Compound, Space group, Case, Method, Remark, Result, experiment
WMoP₂As₂, "Cm, monoclinic", "+2% biaxial strain in the (100) plane, other dimensions held", DFT (PBEsol), -, DOS within ~0.2 eV of E_F 0.201 states/eV per atom; E(ε) − E(0) 14.84 meV/atom; mean in-plane stress σ_∥ (positive = tensile) 7.439 GPa, -
SnPbO₃, "Amm2, orthorhombic", -3.6% biaxial strain in the (001) plane, WC, -, theoretical energy gap 1.73 eV, "unstrained SnPbO3 (Fd-3m): band gap 2.8 eV (powder, UV-vis diffuse reflectance)"
Co₇Si₄, "P6̄m2, hexagonal", -, MACE-MPA-0 (machine-learned potential), without LO-TO splitting, ω_max(Γ) 414 cm⁻¹, -
SnGeC14, P-4m2, -, RPBE+D3, -, average volume per atom 7.7 Å^3/atom, -
Ni₄GeSi₃, "Pm, monoclinic", -, MACE-MPA-0 (machine-learned potential), -, average volume per atom 12.5 Å^3/atom, -
GeSnO₃, "Amm2, orthorhombic", at 2.5 GPa, PET-OMat-S (machine-learned potential), without LO-TO splitting, ω_max(Γ) 689 cm⁻¹, -
TaNb₂C₃, "I4/mmm, tetragonal", -, DFT (PBEsol), -, formation enthalpy -0.66 eV per atom, -
LiLu₂Pt, "Fm3̄m, cubic", +1.6% uniaxial strain along [001], SevenNet-l3i5 (machine-learned potential), -, average volume per atom 20.5 Å^3/atom, -